| Formula | Symmetry | Case | Functional | Remark | Result | experiment |
|---|---|---|---|---|---|---|
| Na2SnTeO6 | R-3 | - | PBE | - | effective mass of electrons 0.55 m_0 | - |
| cubic perovskite lead titanate | - | Pmmm initial structure | PBE | - | average volume per atom 12.5 A^3/atom | PbTiO3 (P4mm): volume 12.66 Å³/atom (90 K, diffraction) |
| triclinic AlGa3In2As6 | P1 | - | PBEsol | doubtful: it relaxed to a cell whose proportions differ from the given one's by over 8% | hole effective mass (harmonic mean over directions) 0.054 m_0 | - |
| monoclinic Ni3PtSi4 | Pm | +1.5% biaxial strain parallel to (001), zero out-of-plane strain | PBEsol | - | theoretical band gap 0.00 eV | - |
| monoclinic SnSiO4 | P21/c | -1% axial strain in the [100] direction | PBEsol | - | average volume per atom 9.8 A^3/atom | - |
| tetragonal IrNa4O4 | I4/m | - | PBE | - | unit-cell edge length a 7.262 angstrom; unit-cell edge length c 4.762 angstrom; D_calc 4.605 g/cc; average nearest-neighbor distance 2.101 angstrom | a = 7.184, c = 4.725 Å (tetragonal, 300 K, powder XRD) |
| rhombohedral Sc4YN5 | R-3m | +1% [0001] uniaxial strain, lateral dimensions fixed | MACE-MPA-0+D3(BJ) (machine-learned potential) | - | energy difference ΔE with respect to the unstrained lattice 1.561 meV/atom; applied uniaxial stress (σ > 0 for tension) 4.182 GPa | - |
| trigonal NbMoN | P3m1 | - | PET-OMat-S (machine-learned potential) | - | ΔEf -0.47 eV atom⁻¹ | - |
| tetragonal silver zinc tin sulfide | I-42m | under biaxial strain of +1.6% in the (100) plane | PET-OMAD-S (machine-learned potential) | - | energy difference ΔE with respect to the unstrained lattice 1.877 meV/atom; average in-plane stress (tensile positive) 0.823 GPa | - |
| Ac3Si | P63/mmc | - | r2SCAN | - | unit-cell edge length a 7.593 angstrom; unit-cell edge length c 5.521 angstrom; D_calc 8.543 g/cc; average nearest-neighbor distance 3.405 angstrom | - |
| tetragonal Zr2CaBaO6 | P4/mmm | - | PBE | - | average volume per atom 14.7 A^3/atom | - |
| tetragonal V2AsPO8 | I-4 | with the lattice vectors of Al2AsPO8 | PBEsol | - | maximum site-projected spin moment 1.729 Bohr magnetons | - |